Simulation summary

Al₂Ga₃As₂Sb₃ in Cm, No. 8 was studied in PBEsol, where its unit-cell parameter a equals 7.284 Å, its unit cell dimension b equals 21.04 Å and its unit-cell parameter c equals 4.216 Å.

HfGeSi₄N₈ in P1, No. 1 was studied in PBE, where its conduction-band effective mass equals 0.62 m_0.

The (010) facet of tantalum niobium carbide TaNb₂C₃ in Immm, No. 71 (d_slab = 8.9 Å) was studied in WC, where its E_vac − E_F equals 3.52 eV.

The (112̄0) facet of scandium aluminum nitride Sc₃AlN₄ in R3̄m, No. 166 (d_slab = 6.2 Å) was studied in SCAN, where its ionization potential (IP) equals 3.79 eV.

Within WC, a (0001) surface slab of rhodium sulfide Rh₂S₃ (about 8 Å thick, with aluminum in place of the outermost rhodium) is found to have a conduction band minimum below the vacuum level of 5.28 eV.

The (100) facet of tetragonal VLaO₄ in I4₁/amd, No. 141 (d_slab = 3.8 Å) was studied in PBEsol, where its calculated bandgap energy equals 3.39 eV. In experiments on bulk VLaO4 (monoclinic monazite, P21/c), the band gap is 3.4 eV (powder, 300 K, diffuse reflectance).

Within PBE, the indium aluminum nitride InAlN₂ in Pmn2₁, No. 31 is found to have an atomic volume of 13.1 Å^3/atom.

Ga₂Tl₂SeTe₃ in Cmcm, No. 63 was studied in PBE, where its atomic volume equals 31.3 Å^3/atom.

CdMgAl3GaO8 in R3m was studied in SevenNet-0 (machine-learned potential), where its compression modulus equals 171 GPa.

An isolated sheet of Sn₂GeSe₆ in C2/m, No. 12 (3-layer) was studied in HSE06, where its calculated bandgap energy equals 0.93 eV.

A sheet of Hf2ZrS6 in C2/m (2 layers) was studied in PBE, where its calculated bandgap energy equals 1.12 eV.

Within r2SCAN, a neutral Si monovacancy in beta-NaFeO2-type MgSiN₂ (32-site supercell) is found to have a M_tot per cell of 4 μB and a maximum local spin moment of 0.558 μB.

Within RPBE, the (100) surface of Sr2MgB2S6 in C2/m (14.5 Å film) is found to have a conduction band minimum below the vacuum level of 2.76 eV.

Within MACE-MPA-0 (machine-learned potential), a neutral N monovacancy (site 4 of 5) in Ga₆N₅As in P3m1, No. 156 (36-site supercell, all Δμ = 0 relative to the elemental phases) is found to have a defect formation enthalpy ΔH_f of 3.45 eV.

Within rev-vdW-DF2, Sn₂S₃Te in P3m1, No. 156 is found to have a density of states N(E) averaged over approximately E_F ± 0.4 eV of 0.294 states/eV per atom.

Within PBEsol, the (010) facet of calcium hafnium silicide CaHfSi₂ in Amm2, No. 38 (d_slab = 8.0 Å) (remark: doubtful: it includes the strain energy of another functional's geometry) is found to have a surface energy per unit area of 1.78 J/m^2.